Q: What does PBE give for Pb2SeTe (space group Pm) (+1.5% biaxial strain in the (010) plane)?
A: The theoretical energy gap is 0.61 eV.
In the lab, unstrained PbSe0.5Te0.5 (alloy, Fm-3m) shows a band gap of 0.3 eV (300 K, optical gap).